GGA-PBE run on dhcp Co (0001) surface, d_slab = 13.9 Å finished: work function φ = 5.0 eV [experimental value: Co (hcp, P63/mmc): work function = 5.1 eV ((0001) face, 300 K, photoemission)]